ErAgTe2 (P-421m) by r²SCAN+rVV10 => ΔEf -1.06 eV/atom
L12 ZrAl3 (Pm-3m) by r2SCAN => shear modulus G 75 GPa, E-modulus 184 GPa; vs observed: ZrAl3 (tetragonal, I4/mmm): Young's modulus = 196 GPa
4H-Ag (P63/mmc), (20-21) surface by r2SCAN => WF 4.31 eV; vs observed: Ag (Fm-3m): work function = 4.35 eV (UPS)
Sc2Cu2P3 (C2/m, no. 12) by r2SCAN => bulk modulus B 110 GPa
Y2GaAs (Cmcm, no. 63) by r2SCAN => V/N 24.5 A^3/atom
ordered AgGa0.5Al0.5SeS (C2, no. 5) by r2SCAN => shear modulus G 17 GPa, E-modulus 46 GPa
Ga2Si2O7 (P21/c, no. 14) by r2SCAN => bulk modulus B 130 GPa
La3ScO (Pm-3m) by r²SCAN+rVV10 => net magnetization 0.00 μB/atom
CaCu5-type LaCu5, (11-21) face by r2SCAN => surface formation energy 1.25 J/m2
MnSeO3 (Pnma, no. 62) by r²SCAN+U => ΔEf -1.44 eV/atom; vs observed: MnSeO3 (amorphous): formation enthalpy = -165.9 kcal/mol (298 K, solution calorimetry)
Ca4Nb6O19 (I23, no. 197) by derived from HSE06, and from the Bethe-Salpeter equation (on r²SCAN's bands, from G0W0's gap), with any spin-orbit correction => excitation energy of the lowest optically active exciton, including any spin-orbit correction 3.54 eV
Ba2GdCu3O6 (P4/mmm, no. 123) by r²SCAN+U => net magnetization 0.00 μB/atom